[PBEsol] Sn3Si [P3m1], -0.75% uniaxial strain along [0001]: volume = 30.6 A^3/atom
[r2SCAN] Sr2HfSnO6 [C2/m], at 3 GPa: calculated smallest valence-to-conduction band gap at the same k-point = 4.792 eV
[PBEsol] NiO, 2D sheet: work function = 4.96 eV
[PBE] Cu3Al5 [Pm], +2% uniaxial strain along [100], other dimensions held: average nearest-neighbor distance = 2.650 Å, shortest Al–neighbor distance in the first coordination shell = 2.575 Å, maximum distance from Al to its first-shell neighbors = 2.961 Å
[PBE] CoPt3Ni2 [P2/m] (remark: doubtful: it includes the strain energy of another functional's geometry): formation enthalpy = -0.08 eV/atom
[PET-OMAD-S (machine-learned potential)] Cs2AgBiBr6 [P4/mmm], +3% uniaxial strain along [100]: strain energy Es = 4.149 meV atom⁻¹, uniaxial stress (tension positive) = 1.173 GPa
[MACE-MPA-0 (machine-learned potential)] ordered K₀.₅Li₀.₅TaO₃ [R3]: volume = 12.9 A^3/atom
[PBEsol] ordered Ba₀.₅Sr₀.₅HfO₃ [R3m]: D_calc = 7.973 g/cm3, average nearest-neighbor distance = 2.219 Å, lattice parameter a = 5.844 Å, cell parameter along the c axis = 14.32 Å, ⟨d⟩ from the Hf site to its 6 NNs = 2.067 Å
[r2SCAN] ordered Ge₀.₅Sn₀.₅O [P4mm]: VRH shear modulus G = 23.27 GPa, Hill-averaged Young's modulus = 58.96 GPa, second-order elastic constant C11 = 110.1 GPa, second-order elastic constant C12 = 106.6 GPa, second-order elastic constant C13 = 8.80 GPa
[rSCAN] Zr₂HfN₃ [I4/mmm]: DOS near EF (about ±0.2 eV) = 0.297 states/eV per atom
[PBE] CrCa₂O₄ [I4/mmm], +3% equibiaxial strain in (001): volume = 12.3 A^3/atom
[LDA] graphite (C) [P6₃/mmc], +1% equibiaxial strain in (0001) (remark: without LO-TO splitting): highest phonon wavenumber at q = 0 (without LO–TO splitting) = 1525 1/cm [experiment: unstrained C (hexagonal graphite, P63/mmc): highest zone-centre phonon 1588 cm⁻¹ (infrared spectroscopy)]
[PBE+D3(BJ)] Br₂Cl₃F₃ [Cm]: volume = 22.0 A^3/atom
[PBE] MoTaB₂ [R3̄m]: calculated bandgap energy = 0.00 eV
[PBEsol] ordered SnTe₀.₅S₀.₅ [P4/mmm], fixed Pb₂TeS cell (remark: without LO-TO splitting): highest phonon wavenumber at q = 0 (without LO–TO splitting) = 85 1/cm
[PW91] ZnSnTe₂ [R3̄m], at 3 GPa: DOS near EF (about ±0.2 eV) = 0.320 states/eV per atom, Fermi velocity averaged over the Fermi surface = 8.443 10⁵ m/s
[PET-OMat-S (machine-learned potential)] ordered Ge₀.₇₅Sn₀.₂₅ [P6₃mc]: volume = 27.1 A^3/atom
[PBEsol] CaMgS2 [R-3m]: lowest q = 0 optical phonon frequency ν_opt (minus sign if imaginary) = 175.1 1/cm
[PBEsol] TaNbN [Cm], +1.6% biaxial strain in the (001) plane, other dimensions held: average nearest-neighbor distance = 2.161 Å, shortest Ta–neighbor distance in the first coordination shell = 2.151 Å, maximum distance from Ta to its first-shell neighbors = 2.168 Å
[PBEsol] cubic ZrPbO₃ [Pm3̄m]: bulk modulus = 169 GPa [experiment: ZrPbO3 (orthorhombic perovskite, Pbam): bulk modulus 154 GPa]
[CHGNet 0.3.0 (machine-learned potential)] Si3GeO8 [R-3]: volume = 7.9 A^3/atom
[r2SCAN] Ag [Fm-3m]: Fermi velocity averaged over the Fermi surface = 14.94 10⁵ m/s
[revPBE] VMnP₂ [P3̄m1]: DOS near EF (about ±0.2 eV) = 0.696 states/eV per atom, Fermi velocity averaged over the Fermi surface = 2.544 10⁵ m/s, electron spin polarization in an energy window around EF = -8.95 %, largest local spin magnetic moment μ_spin = 1.902 μB
[B3LYP] SnPbK₂Br₆ [P4/mmm], at 2 GPa: calculated smallest valence-to-conduction band gap at the same k-point = 1.407 eV
[AM05] Ti₃CN₂ [C2/m] (remark: doubtful: it includes the strain energy of another functional's geometry): formation enthalpy = -1.54 eV/atom
[PBE] VHfSe₂Te₂, 2D sheet: net magnetic moment μ = 0.24 μB/atom
[LDA] Na₂SeO₃ [P321], +0.75% equibiaxial strain in (0001): electron effective mass m* = 1.15 mₑ
[PBEsol] In₃PAs₂ [I4̄m2] (remark: doubtful): second-order elastic constant C44 = 33.61 GPa, isotropic Poisson ratio (VRH) = 0.312, Vickers hardness (empirical model) = 3.824 GPa, isotropic aggregate VP = 4.174 km s⁻¹, polycrystalline transverse sound velocity = 2.180 km s⁻¹, θD from the mean sound velocity = 241.2 K
[MACE-MPA-0 (machine-learned potential)] TaSi₅C₆ [Pm]: volume = 11.2 A^3/atom
[r2SCAN] ordered Si₀.₅Sn₀.₅ [P6̄m2]: second-order elastic constant C33 = 149.0 GPa, second-order elastic constant C44 = 31.67 GPa, isotropic Poisson ratio (VRH) = 0.230, Vickers hardness (empirical model) = 6.302 GPa, isotropic aggregate VP = 5.146 km s⁻¹, polycrystalline transverse sound velocity = 3.047 km s⁻¹
[PBEsol] SnAl₃ [Pm3̄n]: calculated bandgap energy = 0.00 eV
[PBEsol] ordered Mg₀.₇₅Zn₀.₂₅S [R3̄m], fixed Mg₃ZnSe₄ cell: average nearest-neighbor distance = 2.693 Å, ⟨d⟩ from the S site to its 6 NNs = 2.704 Å